B2Er2Na2O10Te (P21/c)
functional: r²SCAN
energy of formation: -2.7 eV per atom

NaVSi2O6 (C2/c)
functional: r2SCAN+U
energy of formation: -2.9 eV per atom

Ba2CoCu2O2S2 (I4/mmm)
functional: r²SCAN
energy of formation: -1.5 eV per atom

FeLaO6Te (P-31c)
functional: r2SCAN+U
energy of formation: -2.2 eV per atom

PbTe (Pm-3m)
functional: r2SCAN+rVV10
energy of formation: -0.2 eV per atom
measured: PbTe (Fm-3m): formation enthalpy -70.7 kJ/mol (298 K)

InSe3 (P1)
functional: r2SCAN+rVV10
energy of formation: -0.4 eV per atom

SbSe3Y (P21/m)
functional: r2SCAN+rVV10
energy of formation: -1.2 eV per atom

K2LiAlP2 (Ibam)
functional: r²SCAN
energy of formation: -0.8 eV per atom

O8P2RbTa (C2/m)
functional: r²SCAN
energy of formation: -2.7 eV per atom

Gd2O2Te (I4/mmm)
functional: r²SCAN
energy of formation: -3.2 eV per atom

BaCaMgSbAs (Cmc21)
functional: r2SCAN+rVV10
energy of formation: -1.2 eV per atom

ClErO3Se (Pnma)
functional: r²SCAN
energy of formation: -2.3 eV per atom

MgGaAlO4 (P4122)
functional: r²SCAN
energy of formation: -2.8 eV per atom

Bi2Ge2Te5 (R3m)
functional: r2SCAN+rVV10
energy of formation: -0.1 eV per atom
measured: Bi2Ge2Te5 (P-3m1): formation enthalpy -210 kJ/mol (powder, 298 K, EMF of concentration cells)

La2InSbO7 (Imma)
functional: r²SCAN
energy of formation: -2.7 eV per atom

As4Si2Sr3 (C2/c)
functional: r2SCAN+rVV10
energy of formation: -1.0 eV per atom

zircon-type AsEuO4
functional: r²SCAN
energy of formation: -2.3 eV per atom

KBPO4F (Cc)
functional: r²SCAN
energy of formation: -2.7 eV per atom

NaYGeO4 (Pnma)
functional: r²SCAN
energy of formation: -2.7 eV per atom

La3NOS2 (C2/m)
functional: r²SCAN
energy of formation: -2.7 eV per atom

Ag3NO3Se (R3c)
functional: r²SCAN
energy of formation: -0.1 eV per atom

Na2Co(SeO4)2·2H2O (P-1)
functional: r2SCAN+U
energy of formation: -1.3 eV per atom

Ca2ClFeO3 (P4/nmm)
functional: r2SCAN+U
energy of formation: -2.6 eV per atom

Al5N3O3 (Pmm2)
functional: r²SCAN
energy of formation: -2.3 eV per atom

pyrophanite (MnO3Ti) (R-3)
functional: r2SCAN+U
energy of formation: -2.8 eV per atom
measured: formation enthalpy -1359 kJ/mol (298 K, Kubaschewski's thermochemical tables)

La2MoO6 (I-42m)
functional: r²SCAN
energy of formation: -3.1 eV per atom

GaS2 (P-1)
functional: r2SCAN+rVV10
energy of formation: -0.6 eV per atom

BaO5RuSr2 (Immm)
functional: r²SCAN
energy of formation: -2.5 eV per atom

B2O6SrTi (R-3)
functional: r²SCAN
energy of formation: -3.0 eV per atom

Bi2SrTe4 (R-3m)
functional: r2SCAN+rVV10
energy of formation: -0.7 eV per atom

C3HfTa2 (Immm)
functional: r²SCAN
energy of formation: -0.8 eV per atom

Sm(OH)2Cl (Pnma)
functional: r²SCAN
energy of formation: -2.3 eV per atom